DFT results

LDA predicts that the TiMoN (100) surface [I$\bar{4}$m2] (6.4 Å thick layer) (remark: doubtful: it includes the strain energy of another functional's geometry) has a surface energy of 2.4 J/m2.
PBEsol predicts that the Na (0001) surface [P6$_{3}$/mmc] (12.4 Å thick layer) (remark: doubtful) has a mean distance to the nearest neighbour of 3.657 Å and a shortest distance between two atoms of 3.657 Å.
RPBE predicts that the L10 PdNi (110) surface (9.4 Å thick layer) has a density of states within about 0.2 eV of the Fermi level of 1.698 states/eV per atom, a spin polarisation near the Fermi level of -75.88 % and a largest spin moment on one atom of 0.964 μB.
r2SCAN+D3(BJ) predicts that a sheet of orthorhombic SiP [Cmc21] (2 layers) has an electron affinity of 4.0 eV.
rev-vdW-DF2 gives a two-dimensional crystal of 2H-WS$_{2}$ [P6$_{3}$/mmc] (3L) a cleavage energy of 0.4 J/m2.
PBEsol gives the FeCoNi (100) surface [C2/m] (18.1 Å thick layer) a mean distance to the nearest neighbour of 2.448 Å, a distance between the film's outermost nuclei of 16.12 Å and a shortest distance between two atoms of 2.435 Å.
PBE predicts that the Pt$_{2}$CuAl$_{6}$ (10$\bar{1}$0) surface [P$\bar{3}$m1] (7.2 Å thick layer) has a density of states within about 0.2 eV of the Fermi level of 0.442 states/eV per atom.
PBEsol gives ordered Sn$_{0.25}$Si$_{0.125}$Ge$_{0.625}$ [Ima2] (remark: doubtful: it includes the strain energy of another functional's geometry) an energy of mixing from Sn3Ge5 and Si3Ge5 in the Amm2 structure of 28.11 meV/atom.
r2SCAN predicts that BaPCl [Cc] (under -3% of biaxial strain in the (001) plane (on the ordered crystal's own axes)) has a theoretical widest gap near the Fermi level of 0.856 eV and a theoretical gap between filled and empty levels of 0.856 eV.
Measurements on In0.5Ga0.5N (alloy, wurtzite, P63mc) find a band gap of 1.75 eV (film, 295 K, optical absorption). HSE06@PBE predicts that the ordered In$_{0.5}$Ga$_{0.5}$N (11$\bar{2}$0) surface [P3m1] (10.1 Å thick layer) has a theoretical smallest direct gap of 1.635 eV.
MACE-MPA-0 (machine-learned potential) predicts that ordered Mg$_{0.2}$Zn$_{0.8}$O [Imm2] has a volume of 12 Å³/atom.
r2SCAN+D3(BJ) predicts that a two-dimensional crystal of BiSbSe$_{3}$ [R3m] (2L) (remark: doubtful) has an ionization energy of 5.5 eV.
revTPSS predicts that Zn on the Al site (next to 8 Al and 4 Ta) in ordered Ta$_{0.5}$Nb$_{0.5}$Al$_{3}$ [P4/mmm] (x_Zn = 16.7%) has a density of states within about 0.4 eV of the Fermi level of 0.295 states/eV per atom.
PBE gives ordered HgTe$_{0.75}$Se$_{0.25}$ [P$\bar{4}$3m] a bulk modulus of 36 GPa.
In experiments on Sb2S1.5Se1.5 (alloy, Pnma), the band gap is 1.33 eV (nanostructure, optical absorption). PBE0@PBE predicts that ordered Sb$_{2}$S$_{1.5}$Se$_{1.5}$ [Pmn2$_{1}$] has a theoretical band gap of 2.2 eV.
HSE06 gives delafossite LaCuO$_{2}$ a theoretical smallest direct gap of 4.176 eV.